Computed values

At the GW (G0W0@r2SCAN) level, Hg2Zn3SSe4 (R3m) (+1.2% biaxial strain in the (11-20) plane) shows a calculated direct band gap of 0.599 eV.
According to DFT (r2SCAN), CdSbO2F (P2_1/m, #11) (+1% biaxial strain in the (100) plane, other dimensions held) has a calculated direct band gap of 2.538 eV.
According to mBJ, HfS2 (Pnma) has a calculated direct band gap of 1.343 eV.
At the r2SCAN+D3(BJ) level, Cs2SrHgCl6 (Fm-3m, #225) shows a calculated direct band gap of 3.647 eV.
At the TASK level, CuAgCdSiTe4 (I-4, #82) shows a calculated direct band gap of 1.126 eV.
When BN (hexagonal (h-BN), P63/mmc) is measured, the smallest direct gap is 6.45 eV (film, doped, 300 K, photocurrent excitation spectroscopy). At the DFT (r2SCAN) level, cubic BN (+3% shear strain between [110] and [001]) shows a calculated direct band gap of 8.957 eV.
At the hybrid DFT (HSE06) level, TaCoSi (F-43m, #216) shows a calculated direct band gap of 2.283 eV, an isotropic shear modulus μ (Hill approximation) of 130.7 GPa, a modulus of elasticity (Hill average) of 329.0 GPa, a C11 of 397.9 GPa, a C12 of 141.4 GPa and a C44 of 132.4 GPa.
At the SCAN level, Al2CO (I-42d) shows a calculated direct band gap of 2.761 eV.
Experiment gives unstrained ZnO (P63mc) a band gap of 3.35 eV (300 K). According to TASK, B4 ZnO (+5.4% shear strain between [1-100] and [11-20]) has a calculated direct band gap of 2.053 eV.
At the DFT (r2SCAN) level, Cs2LiAlF6 (P-3m1, #164) shows a calculated direct band gap of 8.148 eV.
In experiments on unstrained GaS (P63/mmc), the smallest direct gap is 2.92 eV (modulated reflectance at room temperature). According to r2SCAN+D3(BJ), β-GaS (P63/mmc) (+1% uniaxial strain along [11-20]) has a calculated direct band gap of 2.120 eV.
As measured, unstrained BaTiO3 (tetragonal, P4mm) has a smallest direct gap of 3.13 eV (single crystal, 298 K, from k^2 extrapolation, optical absorption edge). According to DFT-LDA, tetragonal BaTiO3 (-1.6% biaxial strain in the (110) plane) has a calculated direct band gap of 2.076 eV.
Measurements on Tl3NbS4 (I-43m) find a band gap of 2.58 eV. At the DD-r2SCANH+SOC level, Tl3NbS4 (I-43m) shows a calculated direct band gap of 3.300 eV.
At the rev-vdW-DF2 level, AlSnO3 (P-31m, #162) shows a calculated direct band gap of 2.047 eV.
At the hybrid DFT (HSE06) level, YScAl2N4 (R3m, #160) (-1.6% biaxial strain in the (10-10) plane) shows a calculated direct band gap of 2.254 eV.
As measured, Ta2O5 (Amm2) has a band gap of 4.0 eV (powder, diffuse reflectance). At the hybrid DFT (HSE06) level, Ta2O5 (Cmmm, #65) shows a calculated direct band gap of 4.227 eV.